crystal, symmetry, system, method, average volume per atom [A^3/atom], expt.
monoclinic Na3Al3(PO4)4, C2/c, -, r²SCAN, 11.8, -
tetragonal CsPt2Ge2, I4/mmm, -, PBE, 28.2, -
monoclinic SrAcI5, P2/m, -, r2SCAN+rVV10, 46.7, -
tetragonal TlBrCl, I41, -, r2SCAN+rVV10, 32.9, -
ZnCN2, I-42d, -, r²SCAN, 13.1, "volume = 13.16 Å³/atom (293 K, diffraction)"
tetragonal Ni3Cu2Be4Zn2, I4/mmm, -, r²SCAN, 10.0, -
tetragonal AcIr4B4, P42/n, -, PBEsol, 13.2, -
cubic NaPd3H, Pm-3m, -, r2SCAN+rVV10, 12.9, -
rhombohedral AuOF, R-3, -, r2SCAN+D4, 14.8, -
orthorhombic ordered Ba0.5Sr0.5Cu4, Cmcm, -, PBE, 18.7, -
rhombohedral GeAs2Te4, R-3m, -, r2SCAN+rVV10, 27.5, -
trigonal K4Na6Ba2O7, P-3m1, -, r²SCAN, 18.0, -
hexagonal LaRhPb, P-62m, -, PBE, 24.4, -
orthorhombic thallium(I) metaborate, Cmc21, -, r2SCAN+rVV10, 14.8, TlBO2 (P41): volume = 15.91 Å³/atom (diffraction)
1T-platinum disulphide, -, -, r2SCAN+D4, 18.9, volume = 18.26 Å³/atom (diffraction)
tetragonal Li2Ca2Ta3O10, I4/mmm, -, r²SCAN, 12.0, volume = 11.85 Å³/atom (diffraction)
monoclinic BiCdO2Br, P21/m, -, r2SCAN+rVV10, 19.7, -
KAcPb2, Fm-3m, -, r2SCAN+rVV10, 34.9, -
tetragonal La2Co2GeSi, P4/nmm, spin-paired calculation, r²SCAN, 20.4, -
CaIn2Se4, I-4, -, HSE06+D3, 27.0, -
tetragonal La4Ni2CdSn, I4/mcm, -, r²SCAN, 27.8, -
trigonal TlZrTe2, P3m1, -, r2SCAN+rVV10, 32.4, -
orthorhombic IrPd2Zn3, Cmmm, -, r²SCAN, 13.7, -
orthorhombic ThTc2B2, Fddd, -, PBEsol, 15.0, -